Q: What does DFT-PBEsol give for ordered Sn0.25Si0.75 [P3m1]?
A: The elastic tensor component C33 is 169.9 GPa, the elastic tensor component C44 is 35.94 GPa, the Poisson's ratio (Hill) is 0.265, the Vickers hardness predicted by an empirical model is 6.162 GPa, the isotropic aggregate VP is 5.940 km/s and the S-wave velocity of the polycrystalline material is 3.357 km/s.

Task: estimate the rigid-ion Morse (force field) result for t-ZrO2 ((001) in-plane biaxial strain of +1%) (remark: doubtful).
Answer: cell volume per atom 11.2 A^3/atom
When unstrained ZrO2 (P42/nmc) is measured, the volume is 11.13 Å³/atom (diffraction).

Task: estimate the HSE06@PBE result for Ga2AlP2As [I-4m2].
Answer: calculated energy gap 2.14 eV

Q: What does MACE-MPA-0 (machine-learned potential) give for zinc-blende ZnSe [F-43m] (+2% [111] uniaxial strain)?
A: The strain energy is 2.709 meV/atom and the tension-positive uniaxial stress is 1.832 GPa.

Task: estimate the HSE06+D3(BJ) result for wurtzite InN [P63mc] (at 5 GPa).
Answer: calculated minimum vertical band gap 0.892 eV
In the lab, InN (P63mc) at ambient pressure shows a band gap of 0.7 eV (photoluminescence).

Task: estimate the DFT-PBE result for CsCl-type ZrRu (at 8 GPa).
Answer: DOS near EF (about ±0.2 eV) 0.306 states/eV per atom, ⟨vF⟩ 7.025 10⁵ m/s, directionally averaged bare plasma frequency 5.014 eV and ⟨ρλ⟩ (orientational average) 15.42 10⁻¹⁶ Ω m²

Q: What does DFT-PBE give for CdCS3 [R-3c]?
A: The ΔEf is 0.00 eV/atom.

Q: What does DFT (LDA) give for B2AsSb [R3m] (+1.5% uniaxial strain along [0001])?
A: The effective mass of electrons is 0.29 m_0.

Task: estimate the DFT (LDA) result for InBr [Cmcm] (on the lattice of InI).
Answer: effective mass of electrons 0.25 m_0

Q: What does EAM (force field) give for TaMo3 [Pm-3m] (remark: without LO-TO splitting)?
A: The maximum zone-center phonon frequency (no LO-TO splitting) is 200 cm⁻¹.

Q: What does optB88-vdW give for AgCuGa [P3m1]?
A: The cell volume per atom is 15.6 A^3/atom.

Task: estimate the MACE-MPA-0 (machine-learned potential) result for TaRuCN [P3m1] (remark: without LO-TO splitting).
Answer: maximum zone-center phonon frequency (no LO-TO splitting) 409 cm⁻¹